monoclinic hafnium oxide [P21/c], +3% uniaxial strain along [010]; vdW-DF-cx; mean electron mass 1.14 electron masses
yttrium orthoaluminate [R-3c]; DFT (PBE); mean electron mass 1.07 electron masses
Li2TaNbO6 [R3], at 7.5 GPa; DFT (PBE) (remark: doubtful); mean electron mass 3.49 electron masses
Ga3AlSbPAs2 [Pm]; DFT (PBEsol) (remark: doubtful); mean electron mass 0.15 electron masses
LuInTa2O8 [P2], -1.5% biaxial strain in the (001) plane; rSCAN; mean electron mass 2.01 electron masses
SnSi5 [P21/m], +2% biaxial strain in the (001) plane; r2SCAN meta-GGA; mean electron mass 0.32 electron masses
β-GaAlO3 [C2/m], +2.4% biaxial strain in the (010) plane; DFT (PBE); mean electron mass 0.30 electron masses
Pb2TiSnO6 [Fm-3m], -2% uniaxial strain along [110]; DFT (PBE) (remark: doubtful); mean electron mass 0.30 electron masses
ZnSnGe2O4 [Cm]; DFT-LDA; mean electron mass 0.38 electron masses
Ga2Al3BP6 [P3m1]; DFT (PBE); mean electron mass 0.20 electron masses
LiAgGa2S4 [I-42m]; rSCAN (remark: doubtful: the differences between the cells may be largely numerical noise or rounding); mean electron mass 0.25 electron masses
Mg4As2Se [P-6m2]; DFT (PBEsol); mean electron mass 0.11 electron masses
Sr2In2O5 [Ima2], on the lattice of Ba2In2O5; r2SCAN meta-GGA; mean electron mass 0.28 electron masses
tin dioxide [Fd-3m]; DFT-LDA; mean electron mass 0.27 electron masses [lab value: SnO2 (P42/mnm): electron mass 0.3 m_e (density-of-states)]
c-zirconia; DFT (PBE); mean electron mass 0.82 electron masses
NaLiGa2Se4 [C2221], +1% uniaxial strain along [010]; DFT (PBE); mean electron mass 0.26 electron masses
cadmium chloride, nanosheet; DFT (PBE); mean electron mass 0.48 electron masses
In3Ga2AlP6 [Cm]; PBEsol+D3(BJ); mean electron mass 0.10 electron masses
Al3B5N8 [Imm2], at 3 GPa; optB88-vdW; mean electron mass 0.87 electron masses
hexagonal zinc telluride [P63mc]; PW91; mean electron mass 0.08 electron masses [lab value: ZnTe (F-43m): electron mass 0.13 m_e]
actinium iodide [P63/m]; DFT (PBEsol); mean electron mass 0.66 electron masses
Na2CuP [Cmcm], +1.2% uniaxial strain along [100]; BLYP+D3; mean electron mass 0.26 electron masses
ScGaAl2O6 [R32], R32 order with 75% unlike pairs; DFT (PBEsol); mean electron mass 0.50 electron masses
CsRbGe2Cl6 [Pm], +1.6% uniaxial strain along [100], other dimensions held; DFT (PBEsol) (remark: doubtful); mean electron mass 1.20 electron masses
Y2HfTiO7 [Cm]; DFT (PBEsol) (remark: doubtful); mean electron mass 4.78 electron masses
lithium tellurite [Cc], +1% biaxial strain in the (100) plane; DFT-LDA; mean electron mass 0.84 electron masses
ScInAl2N4 [P3m1]; DFT (PBE); mean electron mass 0.30 electron masses
Mg2TiSiO6 [R3], -1.2% uniaxial strain along [11-20]; DFT (PBEsol) (remark: doubtful); mean electron mass 4.63 electron masses
Pb2SnZrO6 [P4/mmm]; DFT (PBEsol); mean electron mass 0.28 electron masses
AlBNAs [P-6m2], -0.5% biaxial strain in the (0001) plane; LDA (VWN); mean electron mass 0.24 electron masses
MgB2H8 [P42nm], +1% biaxial strain in the (100) plane, other dimensions held; r2SCAN meta-GGA; mean electron mass 0.61 electron masses
Ti3SiO8 [C2/m]; r2SCAN meta-GGA (remark: doubtful); mean electron mass 0.96 electron masses